[DFT-PBEsol] AuInTe2 [P1], +0.8% biaxial strain in the (001) plane (remark: without LO-TO splitting): highest Γ-point phonon frequency = 181 1/cm
[hybrid DFT (HSE06)] ordered Hf₀.₅Ti₀.₅Ta₃Si₂ [Amm2, #38]: bulk modulus B0 = 212 GPa
[PET-OMat-S (machine-learned potential)] TaPt [P4/nmm, #129], +1.5% equibiaxial strain in (100): lowest zone-center optical phonon frequency (negative if imaginary) = 98.84 1/cm
[WC] indium(III) antimonide [P4/nmm, #129]: density of states N(E) averaged over approximately EF ± 0.4 eV = 0.362 states/eV per atom
[HSE06+D3(BJ)] WMo2S2Se4 [Cm], -1.2% uniaxial strain along [010]: theoretical band gap Eg = 1.49 eV
[r²SCAN+SOC] LuScIn4S8 [C2/m], -2% biaxial strain in the (010) plane: density of states N(E) averaged over approximately EF ± 0.4 eV = 0.383 states/eV per atom, energy relative to the unstrained structure = 4.137 meV atom⁻¹, average in-plane stress (tensile positive) = -1.347 GPa
[PET-OMat-S (machine-learned potential)] zincblende gallium(III) antimonide: volume = 30.0 A^3/atom
[DFT (LDA)] CsHgBiF₆ [P312, #149]: E_f = -2.21 eV atom⁻¹
[LDA (VWN)] TiAu₄Ag [C2/m, #12], lattice parameters set to HfAu₄Ag values: density of states N(E) averaged over approximately EF ± 0.2 eV = 0.670 states/eV per atom
[PET-OMAD-S (machine-learned potential)] ordered In₀.₂₅Ga₀.₂₅Al₀.₅N [Cm, #8]: GH = 85.66 GPa, modulus of elasticity (Hill average) = 220.8 GPa, νH = 0.289, Vickers hardness (empirical model) = 12.94 GPa, isotropic aggregate VP = 7.490 km s⁻¹, polycrystalline transverse sound velocity = 4.083 km s⁻¹
[AFQMC] SrHOBr [P3m1]: cohesive energy (E_coh) = 4.239 eV atom⁻¹
[r²SCAN+SOC] PbPtS₃Se [C2/m, #12]: theoretical band gap Eg = 0.24 eV
[hybrid DFT (HSE06)] HfNiP [P-6m2, #187], -2.4% equibiaxial strain in (0001) (remark: without LO-TO splitting): highest Γ-point phonon frequency = 492 1/cm
[DFT (r2SCAN)] SbAsN6 [R3], +1.5% uniaxial strain along [11-20]: c = 6.562 angstrom, ρ_calc = 4.922 g/cm3, avg. NN distance rNN = 1.578 angstrom, smallest first-neighbour distance of antimony = 2.160 angstrom, first-shell Sb bond distance (max.) = 2.174 angstrom, average strain perpendicular to the loading direction = -0.473 %
[PET-OMAD-S (machine-learned potential)] hexagonal gallium(III) phosphide, +1% equibiaxial strain in (11-20): volume = 20.4 A^3/atom; vs expt.: unstrained GaP (F-43m): volume 20.24 Å³/atom (diffraction)
[PBEsol+DMFT] Ca₂PdInN [P4/mmm, #123]: highest long-lived on-site d-electron moment in the paramagnetic (PM) phase = 0.026 Bohr magnetons, max. instantaneous d moment = 0.712 Bohr magnetons, mass enhancement factor = 1.007